DFT results

* In2Al2PBi3 in Pmm2: PET-MAD-S 1.6 (machine-learned potential) volume 31.7 Å³/atom
* ZrTi6N7 in C2/m, +0.75% biaxial strain in the (001) plane: GFN1-xTB (tight binding) volume 9.3 Å³/atom
* Li2PbSn in P4/mmm, -3% uniaxial strain along [110]: vdW-DF-cx volume 21.2 Å³/atom
* marcasite-type RuSb2 in Pnnm, (001) biaxial strain, ε = -2%: PBEsol volume 20.4 Å³/atom [observed: unstrained RuSb2 (Pnnm): volume 21.05 Å³/atom (diffraction)]